crystal, space group, case, experiment, functional, remark, result
Hg3Bi2S2Cl8, "C2/m, monoclinic", -3% biaxial strain in the (001) plane, "Hg3Bi2S2Cl8 (C2/m): a = 12.938, b = 7.383, c = 9.261 Å (on the paper's own axes); unstrained Hg3Bi2S2Cl8 (monoclinic): density 5.744 g/cm³ (X-ray density)", r2SCAN+D3(BJ), -, cell parameter a 12.64 angstrom; unit-cell parameter b 7.204 angstrom; unit-cell edge length c 9.416 angstrom; ρ_calc 5.844 g/cm3; mean distance to the closest neighbouring atom 2.578 angstrom; d_min(Bi–first shell) 2.621 angstrom
Nb3VC2, "P3m1, trigonal", +3% shear strain between [1-100] and [11-20], -, MACE-MPA-0 (machine-learned potential), without LO-TO splitting, maximum zone-center phonon frequency (no LO-TO splitting) 574 cm^-1
Ta2O5, Cmmm, -, Ta2O5 (Pmmm): volume 12.73 Å³/atom (diffraction), PET-OMat-S+D3(BJ) (machine-learned potential), -, volume 14 Å^3/atom
L10 iron platinum, -, -, -, EAM (force field), -, arithmetic mean of the Voigt and Reuss shear moduli 58.26 GPa; isotropic Young's modulus in the Voigt–Reuss–Hill (VRH) scheme 160.2 GPa; stiffness matrix element C11 318.3 GPa; stiffness matrix element C12 140.6 GPa; stiffness matrix element C13 193.8 GPa; stiffness matrix element C33 237.7 GPa